DFT results

La2FeAlO6 (space group #123) | r2SCAN+rVV10 | magnetic moment per atom 0.50 Bohr magnetons per atom
In3GaSe4 (space group P3m1), +1% biaxial strain in the (10-10) plane | PBE+D3(BJ) | unit-cell parameter c 16.64 angstrom | mass per unit volume 5.322 g/cc | average nearest-neighbour interatomic distance 2.616 angstrom | shortest Ga–neighbor distance in the first coordination shell 2.535 angstrom | longest center-to-vertex distance in the Ga coordination polyhedron 2.632 angstrom | out-of-plane strain ε⊥ for the (10-10) orientation -0.477 %
InB3P4 (space group #215) | DFT-PBEsol | formation enthalpy 0.04 eV per atom
HfSnO4 (space group Cmmm) | PET-OMat-S (machine-learned potential) | mean atomic volume 12.7 A^3/atom
Ga3AlAs4 (space group P3m1) | GFN1-xTB (tight binding) | mean atomic volume 23.4 A^3/atom
GeSc2SeTe3 (space group #44), -2.25% equibiaxial strain in (100), other strain components zero | RPBE (remark: doubtful: the gap is so narrow that the bands may be crossed or inverted) | theoretical bandgap 0.10 eV
CoPt2Cu2 (space group #160) | EAM (force field) | mean atomic volume 12.6 A^3/atom
PdPtI4 (space group #7) | MACE-MPA-0 (machine-learned potential) | Voigt–Reuss–Hill shear modulus 6.88 GPa | E_Hill 16.42 GPa | ν_VRH 0.193 | aggregate compressional wave velocity VP 1.704 km s⁻¹ | S-wave velocity of the polycrystalline material 1.052 km s⁻¹ | θD^el 104.6 K
Co2NiCu2Al5 (space group #99) | DFT (LDA) | magnetic moment per atom 0.01 Bohr magnetons per atom
CaCo3Ti4O12 (space group #204) | PBE+U | largest single-site spin moment (m_max) 2.700 Bohr magnetons [observed: ordered moment = 3.76 μB (for Co, 1.6 K, neutron powder diffraction)]
Ba2TiPbO6 (space group #38), +1.5% isotropic strain within the (001) plane | TPSS | theoretical bandgap 0.60 eV
GaP | DFT-PBE | mean atomic volume 20.9 A^3/atom [observed: volume = 20.24 Å³/atom (diffraction)]
MgO (space group #136), under uniaxial strain of -2% in the [001] direction | DFT-PBE | electron effective mass m* 0.36 m0
MgZn4O5 (space group Imm2) | HSE06@PBE | theoretical Eg (direct) 2.865 eV [observed: Zn0.8Mg0.2O (alloy, Fm-3m): smallest direct gap = 4.73 eV (film, abstract says band gap)]
Zn3SnTe4 (space group #123) | PET-OMAD-S (machine-learned potential) | Voigt–Reuss–Hill shear modulus 20.12 GPa | E_Hill 53.88 GPa | C11 84.74 GPa | C12 49.08 GPa | C13 31.02 GPa | C33 111.7 GPa
SrPb2TeO6 (space group #225) | DFT-PBE | mean atomic volume 15.9 A^3/atom
BaSr3V4O12 (space group P4/mmm) | PBE+U | largest single-site spin moment (m_max) 1.220 Bohr magnetons
Y3CF5 (space group P-62m), at 6 GPa | PET-OMAD-S (machine-learned potential) | mean atomic volume 13.2 A^3/atom
In2PAs (space group P-4m2), +1.2% biaxial strain in the (001) plane | GFN1-xTB (tight binding) | lowest optical phonon frequency at Γ (imaginary shown as negative) 36.16 cm-1
Ag2PdSn (space group #6) | SevenNet-0 (machine-learned potential) | lowest optical phonon frequency at Γ (imaginary shown as negative) 31.78 cm-1
CoAl2 (space group #164) | MEAM (force field) (remark: doubtful: it relaxed to a cell whose proportions differ from the given one's by over 8%) | C44 93.61 GPa | ν_VRH 0.294 | aggregate compressional wave velocity VP 6.690 km s⁻¹ | S-wave velocity of the polycrystalline material 3.615 km s⁻¹ | θD^el 499.5 K
Y3In2Al3N8 (space group #8) | DFT-PBEsol | mean atomic volume 11.7 A^3/atom
W2CoNi (space group #225), under an applied pressure of 6 GPa | DFT-PBEsol (remark: doubtful) | density of electronic states g(E) within roughly 0.2 eV on either side of the Fermi level 1.514 states/eV per atom | mean Fermi speed 2.936 10⁵ m/s
Pb2ZnS2Se (space group #156) | DFT-PBE | mass per unit volume 6.806 g/cc | average nearest-neighbour interatomic distance 2.727 angstrom | a-axis length 4.084 angstrom | unit-cell parameter c 10.52 angstrom | average distance from the Zn site to its 6 nearest neighbors 2.782 angstrom
GeSi7 (space group Pm), +2.4% uniaxial strain along [001], other dimensions held | Tersoff (force field) | lowest optical phonon frequency at Γ (imaginary shown as negative) 136.8 cm-1
Co3Ni3Cd2C2 (space group #99), +1% isotropic strain within the (110) plane | DFT (LDA) | magnetic moment per atom 0.00 Bohr magnetons per atom
CdS (space group #186), lattice fixed to that of CdSe | Stillinger-Weber (force field) (remark: without LO-TO splitting) | top zone-centre optical mode 349 cm-1 [observed: CdS (F-43m): highest zone-centre phonon = 246 cm⁻¹ (film, 4.1 nm, 100 K, in situ resonant Raman)]
B2Nb2SO7 (space group #8), -3% isotropic strain within the (010) plane | PET-OMat-S (machine-learned potential) | strain energy 26.58 meV atom⁻¹ | mean in-plane stress (negative in compression) -14.37 GPa
PbZrO3 (space group P4mm), +0.75% biaxial strain in the (100) plane | CHGNet 0.3.0 (machine-learned potential) | mean atomic volume 15.5 A^3/atom [observed: unstrained PbZrO3 (Pbam): volume = 14.25 Å³/atom (300 K, diffraction)]
La2TiScO6 (space group #123) | DFT-PBEsol | mass per unit volume 6.211 g/cc | average nearest-neighbour interatomic distance 2.129 angstrom | a-axis length 3.968 angstrom | unit-cell parameter c 7.924 angstrom | average distance from the Ti site to its 6 nearest neighbors 1.964 angstrom
NaLaTi2Se6 (space group #38) | DFT (LDA) (remark: doubtful: it includes the strain energy of another functional's geometry) | formation enthalpy -1.14 eV per atom
InGaAl2S6 (space group #146) | HSE06@PBE | theoretical bandgap 2.50 eV